First-principles data

TiPdSi (F-43m) | DFT-PBEsol | density 6.175 g/cm³ | mean distance to the nearest neighbour 2.516 Å | lattice constant a 5.811 Å | mean distance from the Pd site to its 8 nearest neighbours 2.516 Å
RuTiO4 (Cmmm) | DFT-PBE | density 5.463 g/cm³ | mean distance to the nearest neighbour 1.971 Å | lattice constant a 6.546 Å | lattice constant b 6.661 Å | lattice constant c 2.969 Å | mean distance from the Ru site to its 6 nearest neighbours 1.992 Å
Pb<sub>3</sub>Y (Pm-3m) | DFT-PBEsol | density 10.67 g/cm³ | mean distance to the nearest neighbour 3.393 Å | lattice constant a 4.799 Å | mean distance from the Pb site to its 12 nearest neighbours 3.393 Å [experimental value: a = 4.823 Å (diffraction)]
ZnRuPBi (R3m) | DFT-PBE | density 8.383 g/cm³ | mean distance to the nearest neighbour 2.530 Å | lattice constant a 3.682 Å | lattice constant c 20.57 Å | mean distance from the Zn site to its 13 nearest neighbours 3.218 Å
BaLi2S2 (P-3m1) | DFT-PBEsol | density 3.210 g/cm³ | mean distance to the nearest neighbour 2.573 Å | lattice constant a 4.260 Å | lattice constant c 7.088 Å | mean distance from the Li site to its 4 nearest neighbours 2.554 Å
Cu<sub>2</sub>OS (R-3m) | DFT-PBE | density 6.123 g/cm³ | mean distance to the nearest neighbour 2.237 Å | lattice constant a 3.189 Å | lattice constant c 16.18 Å | mean distance from the Cu site to its 6 nearest neighbours 2.286 Å
Ru<sub>2</sub>NbTi (P4/mmm) | DFT-PBEsol | density 9.614 g/cm³ | mean distance to the nearest neighbour 2.679 Å | lattice constant a 4.377 Å | lattice constant c 3.092 Å | mean distance from the Ti site to its 14 nearest neighbours 2.857 Å
MoP (P6<sub>3</sub>/mmc), at 10 GPa | DFT-PBE | density 7.574 g/cm³ | mean distance to the nearest neighbour 2.430 Å | mean distance from the P site to its 6 nearest neighbours 2.430 Å [experimental value: MoP (P-6m2) at ambient pressure: density = 7.34 g/cm³]
Nb<sub>2</sub>PbCaO<sub>6</sub> (P4/mmm) | DFT-PBEsol | density 6.821 g/cm³ | mean distance to the nearest neighbour 2.157 Å | lattice constant a 4.003 Å | lattice constant c 8.040 Å | mean distance from the Nb site to its 6 nearest neighbours 2.005 Å
ordered SnWS<sub>3.5</sub>Se<sub>0.5</sub> (Pm) | PBE+D3(BJ) | density 6.171 g/cm³ | mean distance to the nearest neighbour 2.410 Å | lattice constant a 6.663 Å | lattice constant b 3.389 Å | lattice constant c 10.83 Å | β of the conventional cell 90.85 °
antifluorite Na<sub>2</sub>Se, +1% uniaxial strain along [001] | DFT-PBE | density 2.583 g/cm³ | mean distance to the nearest neighbour 2.966 Å | shortest distance from Se to its first shell of neighbours 2.966 Å | longest distance from Se to its first shell of neighbours 2.966 Å | mean transverse strain -0.241 % [experimental value: unstrained Na2Se (Fm-3m): density = 2.625 g/cm³ (283 K)]
Ni<sub>3</sub>Au<sub>3</sub>Fe<sub>2</sub> (P-4m2) | DFT-PBE | density 13.03 g/cm³ | mean distance to the nearest neighbour 2.643 Å | lattice constant a 3.795 Å | lattice constant c 7.777 Å | mean distance from the Au site to its 12 nearest neighbours 2.725 Å
SnPF (P3m1) | PBE+D3(BJ) | density 4.609 g/cm³ | mean distance to the nearest neighbour 2.514 Å | lattice constant a 3.838 Å | lattice constant c 4.765 Å | mean distance from the P site to its 3 nearest neighbours 2.493 Å
Ta<sub>2</sub>Cd<sub>2</sub>O<sub>7</sub> (Fd-3m), +1.5% biaxial strain in the (110) plane | DFT-PBEsol | density 8.111 g/cm³ | mean distance to the nearest neighbour 2.051 Å | shortest distance from O to its first shell of neighbours 1.955 Å | longest distance from O to its first shell of neighbours 2.281 Å | strain normal to the (110) plane -1.078 %
NiPd<sub>2</sub>ZrGe<sub>4</sub> (Pm) | DFT-PBEsol | density 8.383 g/cm³ | mean distance to the nearest neighbour 2.456 Å | lattice constant b 3.750 Å | lattice constant c 6.298 Å | β of the conventional cell 90.38 ° | mean distance from the Pd site to its 10 nearest neighbours 2.784 Å
Al<sub>2</sub>O<sub>3</sub> (R3m) | DFT-PBEsol | density 3.720 g/cm³ | mean distance to the nearest neighbour 1.868 Å | lattice constant a 3.017 Å | lattice constant c 17.32 Å | shortest distance from Al to another atom 1.742 Å [experimental value: Al2O3 (hexagonal close-packed oxygen (corundum), R-3c): density = 3.96 g/cm³]
K2CuFeH6 (P4/mmm) | DFT-PBE | density 2.993 g/cm³ | mean distance to the nearest neighbour 1.878 Å | lattice constant a 3.513 Å | lattice constant c 9.153 Å | mean distance from the H site to its first shell of neighbours 1.729 Å
Ti<sub>2</sub>SnPb<sub>3</sub>O<sub>9</sub> (P4mm) | DFT-PBEsol | density 8.418 g/cm³ | mean distance to the nearest neighbour 2.049 Å | lattice constant a 3.943 Å | lattice constant c 12.44 Å | mean distance from the Sn site to its 5 nearest neighbours 2.017 Å
ordered KTa<sub>0.5</sub>Nb<sub>0.5</sub>O<sub>3</sub> (Fm-3m) | DFT-PBEsol | density 5.864 g/cm³ | mean distance to the nearest neighbour 2.158 Å | lattice constant a 7.976 Å
NbTiSe<sub>4</sub> (P-4m2) | DFT-PBE | density 5.782 g/cm³ | mean distance to the nearest neighbour 2.602 Å | lattice constant a 4.483 Å | lattice constant c 6.525 Å | mean distance from the Se site to its 2 nearest neighbours 2.602 Å
PdIrCr<sub>6</sub> (P-6m2) | DFT-PBE | density 10.05 g/cm³ | mean distance to the nearest neighbour 2.504 Å | lattice constant a 5.312 Å | lattice constant c 4.129 Å | mean distance from the Cr site to its 12 nearest neighbours 2.604 Å
CoPdOS (R3m) | DFT-PBEsol | density 7.063 g/cm³ | mean distance to the nearest neighbour 2.016 Å | lattice constant a 3.019 Å | lattice constant c 19.06 Å | mean distance from the S site to its 4 nearest neighbours 2.130 Å
SnZrPb<sub>2</sub>O<sub>6</sub> (Amm2) | DFT-PBEsol | density 8.528 g/cm³ | mean distance to the nearest neighbour 2.134 Å
SnGeSi2O8 (P321), P321 order with 0% unlike pairs | DFT-PBEsol | density 2.850 g/cm³ | mean distance to the nearest neighbour 1.707 Å | lattice constant a 5.224 Å | lattice constant c 18.51 Å
PbGe (F-43m), at 4.5 GPa | DFT-PBE | density 7.715 g/cm³ | mean distance to the nearest neighbour 2.694 Å | shortest distance from Pb to another atom 2.694 Å
cubic CsO<sub>4</sub>Cl (F-43m), -0.5% uniaxial strain along [110] | DFT-PBE | density 2.925 g/cm³ | mean distance to the nearest neighbour 1.790 Å | shortest distance from Cl to its first shell of neighbours 1.466 Å | longest distance from Cl to its first shell of neighbours 1.467 Å [experimental value: unstrained CsO4Cl (H0_2, Pnma): density = 3.327 g/cm³]
Al<sub>3</sub>Au (Fm-3m) | DFT-PBE | density 6.654 g/cm³ | mean distance to the nearest neighbour 2.824 Å | lattice constant a 6.522 Å | mean distance from the Al site to its 8 nearest neighbours 2.824 Å
TiCrCN (R3m) | DFT-PBEsol (remark: not the ground state) | density 5.833 g/cm³ | mean distance to the nearest neighbour 2.047 Å | lattice constant a 2.959 Å | lattice constant c 14.18 Å | mean distance from the Cr site to its 6 nearest neighbours 2.054 Å
Zr<sub>8</sub>CaPb<sub>7</sub>O<sub>24</sub> (Pm-3m) | DFT-PBE | density 7.396 g/cm³ | mean distance to the nearest neighbour 2.260 Å | lattice constant a 8.362 Å | mean distance from the Pb site to its 12 nearest neighbours 2.963 Å
CsCl-type FeCo | DFT-PBE | density 8.308 g/cm³ | mean distance to the nearest neighbour 2.461 Å | lattice constant a 2.841 Å | shortest distance from Co to another atom 2.461 Å [experimental value: density = 8.2 g/cm³ (wairauite), a = 2.86 Å (wairauite)]
AlGa<sub>2</sub>Sc<sub>3</sub>N<sub>6</sub> (Cm) | DFT-PBEsol | density 4.297 g/cm³ | mean distance to the nearest neighbour 1.962 Å | lattice constant a 11.66 Å | lattice constant b 3.347 Å | lattice constant c 7.736 Å | β of the conventional cell 99.26 °
Sn2ZrHfO6 (Pmm2) | DFT (r2SCAN) | density 7.036 g/cm³ | mean distance to the nearest neighbour 2.091 Å | lattice constant a 4.075 Å | lattice constant b 8.155 Å | lattice constant c 4.283 Å | mean distance from the Sn site to its 4 nearest neighbours 2.435 Å